First-principles data

In the lab, Sn2Co (I4/mcm) shows a volume of 18.42 Å³/atom (diffraction). According to r2SCAN+rVV10, Sn$_{2}$Co in I4/mcm, no. 140 has a volume of 17.8 Å³ per atom.
According to PET-OMat-S (machine-learned potential), InTi$_{3}$ in Cmcm, no. 63 has a volume of 18.2 Å³ per atom.
According to PET-OMat-S (machine-learned potential), NiPtRu$_{2}$Si$_{4}$ in Amm2, no. 38 has a volume of 13.3 Å³ per atom.
At the r²SCAN level, GaTi in I4$_{1}$/amd, no. 141 shows a volume of 16.3 Å³ per atom.